{"compound": "CsAgHfSe2S", "space_group": "#62", "method": "r²SCAN+rVV10", "formation energy [eV/atom]": -1.34}
{"compound": "Ca6Au2Si9", "space_group": "#42", "method": "r²SCAN", "density [g/cm³]": 3.94, "energy above competing phases [meV/atom]": 35, "states at Fermi level [per eV per atom]": 0.31}
{"compound": "enargite Cu3AsS4", "method": "HSE", "theoretical least direct gap [eV]": 1.29, "theoretical band gap with spin-orbit coupling [eV]": 1.29, "density [g/cm³]": 4.43, "energy above competing phases [meV/atom]": -34, "measured": "smallest direct gap = 1.44 eV (optical and photocurrent spectra), band gap = 1.24 eV, density = 4.4 g/cm³ (enargite, mineral, specific gravity)"}
{"compound": "Ba2BeSiO2N2", "space_group": "#5", "method": "r²SCAN+rVV10", "net magnetic moment [μB/atom]": 0.00}
{"compound": "CrSnAs2", "space_group": "#24", "method": "HSE06+D3", "volume [Å³/atom]": 23.7}
{"compound": "PbPtSnO6", "space_group": "#102", "method": "r²SCAN+rVV10", "net magnetic moment [μB/atom]": 0.00}
{"compound": "L12 Ni3Ge (221) surface", "method": "r²SCAN", "surface energy [J/m2]": 2.04}
{"compound": "beta-As2Te3", "space_group": "R-3m", "method": "r²SCAN+rVV10", "exfoliation energy [meV/Å²]": 22.4}
{"compound": "AgPH2", "space_group": "#97", "method": "r²SCAN", "net magnetic moment [μB/atom]": 0.00}
{"compound": "KNi3Si6", "space_group": "P-3m1", "method": "r²SCAN+rVV10", "net magnetic moment [μB/atom]": 0.00}
{"compound": "samarium tantalum oxynitride (SmTaON2)", "space_group": "#31", "method": "r²SCAN", "volume [Å³/atom]": 12.7}
{"compound": "Zn4Se3Br2 (001) surface", "space_group": "#119", "method": "r²SCAN+rVV10", "semilocal ionisation energy [eV]": 6.60, "semilocal electron affinity [eV]": 4.28}
{"compound": "ZrIr", "space_group": "Cmcm", "system": "(112) surface", "method": "r²SCAN", "work function [eV]": 3.97}
{"compound": "K2CaOsO6", "space_group": "#225", "method": "r²SCAN", "volume [Å³/atom]": 14.3}
{"compound": "yttrium molybdate (Y2Mo3O12)", "space_group": "#167", "system": "(01-12) facet", "method": "r²SCAN", "ionization energy [eV]": 8.30}
{"compound": "LiTa3Os4", "space_group": "#139", "method": "r²SCAN", "net magnetic moment [μB/atom]": 0.00}
{"compound": "Pd7PtIn2Al2 (210) surface", "space_group": "#6", "method": "RPBE", "remark": "on the Pd3PtAl2 side of (210), C next to Pt, O to Al and In", "energy of CO2's fragments side by side in RPBE [eV]": -0.08}
{"compound": "Y2CO", "space_group": "#141", "method": "r²SCAN", "theoretical band gap [eV]": 0.00}
{"compound": "ordered BaTe0.5Se2.5", "space_group": "#35", "method": "HSE", "theoretical band gap [eV]": 1.85}
{"compound": "ordered ZrNiGe0.75Si0.25", "space_group": "#215", "method": "HSE", "theoretical band gap [eV]": 0.88}
{"compound": "InSiAsO6", "space_group": "#149", "method": "HSE", "formation energy [eV/atom]": -1.92}
{"compound": "Tm2CuAl", "space_group": "#123", "method": "r²SCAN", "shear modulus [GPa]": 44, "Young's modulus [GPa]": 112}
{"compound": "CaCoSi2 (100) surface", "space_group": "#11", "system": "nonmagnetic calculation", "method": "r²SCAN", "work function [eV]": 2.55}
{"compound": "Lu7NiPt16Cu8", "space_group": "#139", "method": "r²SCAN", "formation energy [eV/atom]": -0.83}